First-principles data

tetragonal Cs₅N₃Se₂ (I4/mcm) was studied in DFT (r2SCAN), where its energy of formation equals -0.77 eV per atom.
monoclinic H₂TeO₄ (metatelluric acid) (P2₁/c) was studied in r2SCAN+rVV10, where its energy of formation equals -1.05 eV per atom.
Within DFT (PBE), Rb2MnI6 (Fm-3m) is found to have an energy of formation of -0.83 eV per atom.
PrMgPb6 (Fm-3m) was studied in r2SCAN+rVV10, where its energy of formation equals -0.23 eV per atom.
monoclinic Tl₃SmLi₄ (Cc) was studied in DFT (r2SCAN), where its energy of formation equals -0.29 eV per atom.
Within DFT (r2SCAN), orthorhombic In₂NiEu (Cmcm) is found to have an energy of formation of -0.46 eV per atom.
tetragonal Mn₂K₃Cl₇ (I4/mmm) was studied in r2SCAN+U+rVV10, where its energy of formation equals -1.95 eV per atom.
monoclinic Pb₂CsO₄ (P2/m) (spin polarisation off) was studied in DFT (r2SCAN), where its energy of formation equals -1.11 eV per atom.
Within DFT (PBEsol), trigonal Sn₂CuY₂Na (P3m1) is found to have an energy of formation of -0.45 eV per atom.
monoclinic OsP₄H₄ (C2/m) was studied in DFT (r2SCAN), where its energy of formation equals -0.17 eV per atom.
Within r2SCAN+rVV10, triclinic In₇K₃Cl₁₀ (P1) is found to have an energy of formation of -1.33 eV per atom.
TlBiOF2 (Pnma) was studied in r2SCAN+rVV10, where its energy of formation equals -1.89 eV per atom.
Within r2SCAN+U, monoclinic AlFe₄CoO₈ (C2/m) is found to have an energy of formation of -1.90 eV per atom.
Within DFT (PBE), tetragonal BiSr₂ (I4/mmm) is found to have an energy of formation of -0.77 eV per atom.
monoclinic Zn(OH)₂·H₂O (P2₁) was studied in r2SCAN+rVV10, where its energy of formation equals -1.19 eV per atom.
tetragonal FeCo₃S₄ (P-42m) was studied in DFT (r2SCAN), where its energy of formation equals -0.43 eV per atom.
Within r2SCAN+U+rVV10, orthorhombic WHI₂ (Cmcm) is found to have an energy of formation of -0.03 eV per atom.
Within DFT (PBE), tetragonal TiGdRbO₄ (P4/nmm) is found to have an energy of formation of -2.92 eV per atom.
Within DFT (r2SCAN), orthorhombic MnLa₃Si₆ (Cmcm) is found to have an energy of formation of -0.68 eV per atom.
trigonal Al₄HfC₄ (P-3m1) was studied in DFT (r2SCAN), where its energy of formation equals -0.40 eV per atom.
SrLaRuO4 (I4mm) was studied in DFT (r2SCAN), where its energy of formation equals -2.56 eV per atom.
Within DFT (r2SCAN), Cs2TlSrBr5 (P21/m) is found to have an energy of formation of -1.90 eV per atom.
Within DFT (r2SCAN), rhombohedral BaGe₆ (R-3c) is found to have an energy of formation of -0.13 eV per atom.
Within DFT (PBE), tetragonal Cu₅Ir₄W (P4/mmm) is found to have an energy of formation of -0.12 eV per atom.
Within r2SCAN+rVV10, monoclinic Cu₃Tl₅Br₉ (Cm) is found to have an energy of formation of -0.69 eV per atom.
Na2RuRh3B4 (C2) was studied in DFT (r2SCAN), where its energy of formation equals -0.26 eV per atom.
Within DFT (r2SCAN), orthorhombic Ni₂Mg₁₅Ce₂ (Cmmm) is found to have an energy of formation of -0.06 eV per atom.
orthorhombic AgNO₂ (silver(I) nitrite) (Imm2) was studied in r2SCAN+rVV10, where its energy of formation equals -0.18 eV per atom. In experiments on it, the formation enthalpy is -44.4 kJ/mol (298.15 K).
Nd2NiO4 (Cmce) was studied in r2SCAN+U, where its energy of formation equals -2.97 eV per atom.
monoclinic Pd₃Ni₃Te₄ (Cm) was studied in DFT (r2SCAN), where its energy of formation equals -0.23 eV per atom.
Within r2SCAN+U, rhombohedral ScFeLa₂O₆ (R-3) is found to have an energy of formation of -3.35 eV per atom.
Within DFT (r2SCAN), AuCu3-type YSn3 (Pm-3m) is found to have an energy of formation of -0.40 eV per atom. As measured, YSn3 (Pm-3m) has a formation enthalpy of -209.2 kJ/mol (calorimetry).